Calculated properties

With GW (G0W0 from HSE06), we obtain for ordered Ga0.5Al0.25In0.25As0.75Sb0.25 (space group Cm, #8) a computed electronic band gap of 1.2 eV.
With BEEF-vdW, we obtain for Al$_{3}$Au$_{2}$Sr (space group P6/mmm) a volume per atom of 21 A^3/atom.
With r²SCAN, we obtain for Y3BiO2S4 (space group Cm) a static ε$_{r}$ of 40.
With HSE06, we obtain for Ga$_{4}$NP$_{2}$Sb (space group P-4m2) an elastic stiffness coefficient c$_{33}$ of 129.4 GPa, an elastic stiffness coefficient c$_{44}$ of 61.12 GPa, a Poisson's ratio (Voigt–Reuss–Hill average) of 0.256, an estimated Vickers hardness (empirical correlation) of 7.920 GPa, a polycrystalline longitudinal sound velocity of 5.620 km s⁻¹ and a polycrystalline transverse sound velocity of 3.217 km s⁻¹.
Calculations on Ti$_{2}$Hf$_{2}$O (space group P4/mmm) (ε_[110] = +2%, uniaxial) with HSE06 yield a DOS within ~0.2 eV of E$_{F}$ of 0.495 states/eV per atom, a strain energy of 4.570 meV per atom and a tension-positive uniaxial stress of 4.691 GPa.
Calculations on GaHf$_{2}$O (space group Cm) with HSE06 yield a DOS within ~0.4 eV of E$_{F}$ of 0.460 states/eV per atom.
As measured, ZrMo2O8 (C2/c) has a = 11.433, b = 7.935, c = 7.46 Å (single crystal, single-crystal diffraction, on the paper's own axes) and a density of 4.771 g/cm³ (monoclinic, powder, X-ray density, X-ray diffraction). Calculations on ZrMo2O8 (space group C2/c) with r²SCAN yield a cell length a of 11.48 Å, a b of 7.919 Å, a lattice parameter c of 7.481 Å, a mass per unit volume of 4.749 g/cm³, a mean nearest-neighbour distance of 1.828 Å and a ∠(a, c) of the conventional cell of 122.3 degrees.
Calculations on Cu$_{3}$Rh$_{2}$ (space group R-3m) (under biaxial strain of +1.5% in the (0001) plane) with PBEsol yield a volume per atom of 13 A^3/atom.